Calculated properties

We ran HSE on BaS2 (space group Immm) and found that its calculated electronic band gap is 1.97 eV. Experimentally, BaS2 (C2/c) has a band gap of 2.72 eV (nanostructure, diffuse reflectance).